{"compound": "CdZn4O5", "space_group": "R3m", "system": "+3% biaxial strain in the (0001) plane, other dimensions held", "method": "MACE-MPA-0 (machine-learned potential)", "remark": "without LO-TO splitting", "maximum zone-center phonon frequency (no LO-TO splitting) [cm-1]": 502}
{"compound": "ordered Ba0.25Ca0.75Ge2", "space_group": "R32", "method": "N12", "atomic volume [Å^3/atom]": 24}
{"compound": "MgPb2Zn2Se5", "space_group": "I-4m2", "method": "DFT (r2SCAN)", "lowest q = 0 optical phonon frequency ν_opt (minus sign if imaginary) [cm-1]": -37.88}
{"compound": "SrAl4O7", "space_group": "C2/c", "system": "-1% uniaxial strain parallel to [010]", "method": "DFT (PBEsol)", "lowest q = 0 optical phonon frequency ν_opt (minus sign if imaginary) [cm-1]": 95.56, "mean clamped-ion dielectric constant": 2.844, "direction-averaged n(0)": 1.686, "experiment": "unstrained SrAl4O7 (C2/c): refractive index 1.623 (at 589 nm, middle principal value)"}
{"compound": "TlGa3Al2P6", "space_group": "P3m1", "method": "GFN1-xTB (tight binding)", "bulk modulus B [GPa]": 63}
{"compound": "WSi", "space_group": "P4/nmm", "method": "DFT (r2SCAN)", "remark": "without LO-TO splitting", "maximum zone-center phonon frequency (no LO-TO splitting) [cm-1]": 390}
{"compound": "Sr5MgSe6", "space_group": "C2/m", "method": "PET-MAD-S 1.6 (machine-learned potential)", "E_f [eV/atom]": -2.2}
{"compound": "Al2CO", "space_group": "P-4m2", "system": "-2% biaxial strain in the (001) plane", "method": "TM", "computed band gap E_g [eV]": 0.7}
{"compound": "KHgSb", "space_group": "P63/mmc", "method": "rVV10", "E_f [eV/atom]": -0.4}
{"compound": "CaCdOS", "space_group": "P63mc", "method": "hybrid DFT (HSE06)", "computed smallest direct gap [eV]": 2.818, "hole effective mass (harmonic mean over directions) [m0]": 0.553, "Voigt–Reuss–Hill shear modulus [GPa]": 31.05, "Young's modulus (Voigt–Reuss–Hill average) [GPa]": 80.98, "elastic stiffness coefficient c11 [GPa]": 112.3, "elastic stiffness coefficient c12 [GPa]": 48.45}
{"compound": "Ta2MoC2Si", "space_group": "I4mm", "method": "DFT (r2SCAN)", "density of electronic states g(E) within roughly 0.2 eV on either side of the Fermi level [states/eV per atom]": 0.466, "direction-averaged Drude plasma frequency [eV]": 4.151, "ab-plane unscreened plasma frequency [eV]": 4.989, "Drude plasma frequency for light polarized along c [eV]": 1.380, "ρ × λ (directional average) [10⁻¹⁶ Ω m²]": 13.21, "ρλ figure of merit for basal-plane transport [10⁻¹⁶ Ω m²]": 9.400}
{"compound": "MgHg5Se4Te2", "space_group": "P31m", "method": "DFT (r2SCAN)", "E_f [eV/atom]": -0.4}
{"compound": "Ba2Ir2RhAuB4", "space_group": "C222", "method": "hybrid DFT (HSE06)", "density of electronic states g(E) within roughly 0.2 eV on either side of the Fermi level [states/eV per atom]": 0.270, "Voigt–Reuss–Hill shear modulus [GPa]": 63.36, "Young's modulus (Voigt–Reuss–Hill average) [GPa]": 157.3, "isotropic Poisson ratio (VRH)": 0.241, "aggregate compressional wave velocity V_P [km s⁻¹]": 4.440, "shear sound speed (polycrystalline) [km s⁻¹]": 2.593}
{"compound": "ScAgSSe", "space_group": "R3m", "method": "GAM", "E_f [eV/atom]": -0.9}
{"compound": "YHBrI", "space_group": "P6_3mc", "system": "at p = 1 GPa", "method": "DD-PBE0", "computed band gap E_g [eV]": 4.4}
{"compound": "Ge13C", "space_group": "I-4m2", "system": "(001) in-plane biaxial strain of +2%", "method": "optB86b-vdW", "density of electronic states g(E) within roughly 0.4 eV on either side of the Fermi level [states/eV per atom]": 0.107}
{"compound": "scheelite-type LuVO4", "system": "(110) in-plane biaxial strain of -1.2%", "method": "DFT (PBEsol)", "remark": "without LO-TO splitting", "maximum zone-center phonon frequency (no LO-TO splitting) [cm-1]": 838, "experiment": "unstrained LuVO4 (I41/a): highest zone-centre phonon 830 cm⁻¹ (Raman)"}
{"compound": "MoCo2Au2", "space_group": "P-3m1", "method": "EAM (force field)", "remark": "without LO-TO splitting", "maximum zone-center phonon frequency (no LO-TO splitting) [cm-1]": 244}
{"compound": "ordered Ta0.5Nb0.5Ga", "space_group": "Pm", "method": "DFT-LDA", "atomic volume [Å^3/atom]": 16}
{"compound": "CsMgAgS2", "space_group": "Cmme", "system": "(010) in-plane biaxial strain of +1.5%", "method": "HISS+SOC", "computed smallest direct gap [eV]": 3.865, "E_strained − E_unstrained [meV atom⁻¹]": 1.872, "half-trace of the in-plane stress tensor (compression negative) [GPa]": 0.698}
{"compound": "Zn2Y2Cu2As3P", "space_group": "Cm", "system": "(001) in-plane biaxial strain of -2%", "method": "r2SCANh+SOC", "atomic volume [Å^3/atom]": 19}
{"compound": "In2CF2", "space_group": "P-3m1", "method": "hybrid DFT (HSE06)", "computed band gap E_g [eV]": 0.4}
{"compound": "TiNb4AlC2", "space_group": "P-6m2", "method": "DFT (PBEsol)", "density of electronic states g(E) within roughly 0.2 eV on either side of the Fermi level [states/eV per atom]": 0.804}
{"compound": "Ta2Se3", "space_group": "P2_1/m", "system": "(010) in-plane biaxial strain of -1%", "method": "DFT (PBEsol)", "computed band gap E_g [eV]": 0.0}
{"compound": "TlBr2I", "space_group": "P6_3/mmc", "method": "DFT (PBEsol)", "electron effective mass [m0]": 0.75}
{"compound": "GaB2N2P", "space_group": "I-4m2", "method": "SevenNet-0 (machine-learned potential)", "remark": "doubtful: it relaxed to a cell whose proportions differ from the given one's by over 8%", "atomic volume [Å^3/atom]": 10}
{"compound": "RbAsS2", "space_group": "Cc", "method": "DFT (r2SCAN)", "minimum first-shell distance around Rb [angstrom]": 3.226, "maximum first-shell Rb–neighbour separation r_max [angstrom]": 3.667}
{"compound": "MnCu2Ga", "space_group": "Fm-3m", "method": "DFT (PBEsol)", "atomic volume [Å^3/atom]": 12}
{"compound": "CsCdAs", "space_group": "C2/m", "method": "DFT (r2SCAN)", "remark": "doubtful", "static dielectric constant ε_0": 13}
{"compound": "V6Zn2C", "space_group": "I4/mmm", "method": "vdW-DF3-opt1", "E_f [eV/atom]": -0.1}
{"compound": "ZrTiAg", "space_group": "P4/mmm", "method": "SevenNet-l3i5 (machine-learned potential)", "remark": "without LO-TO splitting", "maximum zone-center phonon frequency (no LO-TO splitting) [cm-1]": 240}
{"compound": "Mo2Si", "space_group": "P-31m", "method": "DFT (r2SCAN)", "remark": "without LO-TO splitting", "maximum zone-center phonon frequency (no LO-TO splitting) [cm-1]": 456}